{"formula": "monoclinic WP2", "case": "+3% uniaxial strain along [001]", "xc": "DFT (PBE)", "average volume per atom [Å³/atom]": 15.0, "lab value": "unstrained WP2 (C2/m): volume 14.60 Å³/atom (diffraction)"}
{"formula": "MgZn4O5", "sg": "No. 160", "xc": "DFT (PBE)", "unit-cell edge length a [Å]": 3.272, "c [Å]": 39.96, "mass density [g cm⁻³]": 4.918, "average nearest-neighbour interatomic distance [Å]": 1.999}
{"formula": "HfWTi2O8", "sg": "No. 65", "case": "-2% uniaxial strain along [100]", "xc": "DFT (PBEsol)", "density of electronic states g(E) within roughly 0.4 eV on either side of the Fermi level [states/eV per atom]": 0.494, "spin polarisation of the electronic states near the Fermi level [%]": 21.45, "maximum local spin moment [μB]": 0.303}
{"formula": "PbSrHf2O6", "sg": "No. 25", "xc": "DFT (PBEsol)", "average volume per atom [Å³/atom]": 14.1}
{"formula": "TiSi2C3", "sg": "No. 119", "case": "+1% biaxial strain in the (001) plane", "xc": "GW (G0W0@PBE)", "calculated smallest direct gap [eV]": 1.340}
{"formula": "IrAl3", "sg": "R-3m", "xc": "DFT-LDA", "density of electronic states g(E) within roughly 0.2 eV on either side of the Fermi level [states/eV per atom]": 0.397}
{"formula": "MnFePt2Ni4", "sg": "Pmmm", "xc": "r2SCAN meta-GGA", "net magnetization [μB per atom]": 1.35}
{"formula": "MgZnO2", "sg": "No. 156", "case": "+3% biaxial strain in the (0001) plane, other dimensions held", "xc": "DFT (PBE)", "direction-averaged hole mass m_h (harmonic mean) [m_0]": 1.111}
{"formula": "Sc4AlN5", "sg": "I4/mmm", "xc": "PBE+rVV10L", "remark": "doubtful: the gap is so narrow that the bands may be crossed or inverted", "calculated smallest direct gap [eV]": 0.077}
{"formula": "TaSiAs", "sg": "No. 129", "xc": "PET-OMAD-S (machine-learned potential)", "remark": "without LO-TO splitting", "highest optical phonon frequency at Γ [cm^-1]": 418, "lab value": "TaSiAs (P4/nmm): highest zone-centre phonon 420 cm⁻¹ (nanostructure, Raman)"}
{"formula": "HfSi4C5", "sg": "R3m", "case": "on the lattice of TiSi4C5", "xc": "DFT (PBEsol)", "average nearest-neighbour interatomic distance [Å]": 1.883, "mean bond length between the Hf site and its 4 nearest neighbours [Å]": 2.072}
{"formula": "AgIn", "sg": "No. 164", "xc": "MACE-MPA-0 (machine-learned potential)", "average volume per atom [Å³/atom]": 21.8}
{"formula": "Sr4ZrCr3O12", "sg": "No. 65", "xc": "PBE+U", "average volume per atom [Å³/atom]": 12.4}
{"formula": "Mg2CdZn3O6", "sg": "No. 8", "case": "-2.25% uniaxial strain along [001], other dimensions held", "xc": "r2SCAN meta-GGA", "average nearest-neighbour interatomic distance [Å]": 1.969, "minimum first-shell distance around Cd [Å]": 2.144, "d_max from Cd to its first coordination shell [Å]": 2.162}
{"formula": "In4P3As", "sg": "No. 38", "xc": "PET-OMat-S (machine-learned potential)", "lowest zone-center optical phonon frequency (negative if imaginary) [cm^-1]": 45.46}
{"formula": "Cu6GaSn", "sg": "No. 25", "xc": "DFT (PBEsol)", "remark": "doubtful: the k-mesh, or the interpolation on it, may be too coarse", "density of electronic states g(E) within roughly 0.2 eV on either side of the Fermi level [states/eV per atom]": 0.281}